We ran r²SCAN+SOC on hexagonal tantalum phosphide (TaP) (P63/mmc) and found that its volume is 15.9 Å³ per atom.
When chalcopyrite-type LiPN2 (under uniaxial strain of +1% in the [100] direction) is calculated with r²SCAN, the energy relative to the unstrained cell is 0.551 meV/atom and the uniaxial stress, positive in tension is 2.082 GPa.
When rock-salt scandium arsenide (Fm-3m) is calculated with CHGNet 0.3.0 (machine-learned potential), the shear modulus (Hill average) is 24.94 GPa, the Young's modulus (Hill average) is 67.63 GPa, the elastic constant C11 is 123.9 GPa, the elastic constant C12 is 55.48 GPa, the elastic constant C44 is 20.14 GPa and the Poisson's ratio (Hill average) is 0.356.
When zinc-blende boron phosphide (+1.12% [110]/[001] shear strain) is calculated with SevenNet-l3i5 (machine-learned potential), the energy relative to the unstrained cell is 0.315 meV/atom and the shear stress is 0.769 GPa.
When cubic lithium antimonide (Li3Sb) (Fm-3m) (under uniaxial strain of +0.8% in the [110] direction) is calculated with GGA-PBE, the mean electron mass is 0.37 electron masses.
We ran GGA-PBEsol on trigonal TiMoC (P3m1) and found that its energy of formation is -0.52 eV per atom.
We ran GGA-PBE on cubic MgPb3S4 (Pm-3m) (remark: doubtful: it includes the strain energy of another functional's geometry) and found that its energy of mixing from PbS and MgS in the Fm-3m structure is 114.5 meV/atom.
We ran PET-OMAD-S (machine-learned potential) on tetragonal YLuV2O8 (I-4m2) and found that its volume is 13.0 Å³ per atom.
We ran PBEsol0 on trigonal ordered Ge0.75Si0.25 (P3m1) (biaxial ε_∥ = -4.5%, (0001) plane) and found that its theoretical smallest direct gap is 1.584 eV.
When SiO2 (P41212) is measured, the Debye temperature is 475 K (α-cristobalite, calorimetric, low-temperature limit, approximate). When alpha-cristobalite silicon dioxide is calculated with PET-OMAD-S (machine-learned potential), the elastic Debye temperature is 531.5 K.
When CdSe (Fm-3m) is calculated with GGA-PBE, the mean Fermi velocity is 4.288 10⁵ m/s.
Measurements on Si (diamond, Fd-3m) at ambient pressure find a band gap of 1.14 eV. When diamond cubic silicon (1.5 GPa) is calculated with GW (G0W0@PBE), the theoretical band gap is 1.04 eV.
We ran GLLB-SC on rhombohedral germanium carbide (GeC) (R-3m) (biaxial ε_∥ = -2.4%, (0001) plane) and found that its theoretical band gap is 0.37 eV.
Experimentally, Lu (P63/mmc) has a resistivity of 58.2 μΩ cm (hcp, 298 K). When hcp lutetium is calculated with GGA-PBEsol, the resistivity at 300 K is 38.6 μΩ cm.
In experiments on unstrained Ti2AlN (P63/mmc), the resistivity is 34.3 μΩ cm (300 K, residual resistivity ratio 2.8) and the resistivity is 25 μΩ cm (300 K, residual resistivity ratio 8.6). When Ti2AlN (P63/mmc) (+1% biaxial strain in the (0001) plane) is calculated with GGA-PBEsol (remark: doubtful), the resistivity from phonons at 300 K (in the basal plane) is 16.81 μΩ cm, the resistivity from phonons at 300 K (along c) is 22.20 μΩ cm, the electron-phonon coupling constant λ is 0.264 and the electrons' mean free path at 300 K is 8.528 nm.
When hexagonal RuVN2 (P-6m2) is calculated with GGA-PBEsol, the lowest optical phonon at the zone centre (negative if imaginary) is -165.7 cm⁻¹.
When tetragonal InGa2P3 (I-4m2) (lattice fixed to that of InAl2P3) is calculated with r²SCAN, the mean electron mass is 0.14 electron masses.
We ran optB88-vdW on Ba2N (R-3m) (+3% biaxial strain in the (0001) plane) and found that its lowest optical phonon at the zone centre (negative if imaginary) is 62.65 cm⁻¹.
When tetragonal B2AsN (P-4m2) is calculated with PET-OMAD-S (machine-learned potential), the volume is 9.5 Å³ per atom.
When tetragonal Pb2SnSe2Te (I4/mmm) is calculated with PET-MAD-S 1.6 (machine-learned potential), the bulk modulus is 44 GPa.
We ran r²SCAN on rhombohedral HfNbC2 (R-3m) and found that its energy of formation is -0.94 eV per atom.
As measured, unstrained BN (cubic, F-43m) has a thermal conductivity of 6 W/(cm K) (300 K). As measured, unstrained BN (zinc blende, F-43m) has a thermal conductivity of 7.4 W/(cm K), or 740 W/(m K) (300 K, highest experimentally achieved). When c-boron nitride (biaxial ε_∥ = +1.5%, (001) plane) is calculated with GGA-PBEsol, the lowest optical phonon at the zone centre (negative if imaginary) is 1014 cm⁻¹, the mean lattice thermal conductivity at 300 K is 787.5 W/(m K), the lattice thermal conductivity across the c axis at 300 K is 790.9 W/(m K), the lattice thermal conductivity along the c axis at 300 K is 780.5 W/(m K) and the mean lattice thermal conductivity at 300 K with a single isotope of each element is 1677 W/(m K).
We ran rev-vdW-DF2 on rock-salt lanthanum monoselenide (Fm-3m) and found that its density of states within about 0.2 eV of the Fermi level is 0.532 states/eV per atom and its mean Fermi velocity is 8.048 10⁵ m/s.
When TiCu (P4/nmm) is measured, the volume is 14.22 Å³/atom (diffraction). When B11 TiCu is calculated with r²SCAN, the volume is 14.1 Å³ per atom.
When rhombohedral ordered Cd0.5Hg0.5Se (R3m) is calculated with GGA-PBEsol, the elastic constant C44 is 12.68 GPa, the Poisson's ratio (Hill average) is 0.370, the longitudinal speed of sound in a polycrystal is 3.234 km/s, the transverse speed of sound in a polycrystal is 1.467 km/s and the elastic Debye temperature is 161.0 K.
As measured, RuO2 (P42/mnm) has a volume of 10.45 Å³/atom (diffraction). When rutile ruthenium(IV) oxide is calculated with optB88-vdW, the volume is 10.7 Å³ per atom.
We ran r²SCAN on LuPd3 (Pm-3m) (remark: doubtful) and found that its density of states within about 0.2 eV of the Fermi level is 0.481 states/eV per atom.
We ran LDA on zinc-blende beryllium sulphide ([110] axis strained by +1%, remaining dimensions unchanged) and found that its energy relative to the unstrained cell is 0.871 meV/atom and its uniaxial stress, positive in tension is 2.003 GPa.
We ran LAK on CsCl-type CdAg (lattice fixed to that of MgAg) and found that its bulk modulus is 99 GPa.
We ran PBE+D3 on rock-salt barium monoxide (Fm-3m) and found that its volume is 22.0 Å³ per atom.
When tetragonal IrCuAl2 (P4/mmm) is calculated with r²SCAN+SOC, the energy of formation is -0.62 eV per atom.
Experiment gives unstrained TiC (cubic, Fm-3m) a resistivity of 52.5 μΩ cm. We ran GGA-PBEsol on B1 titanium monocarbide (+1.12% [110]/[001] shear strain) and found that its resistivity at 300 K is 12.3 μΩ cm.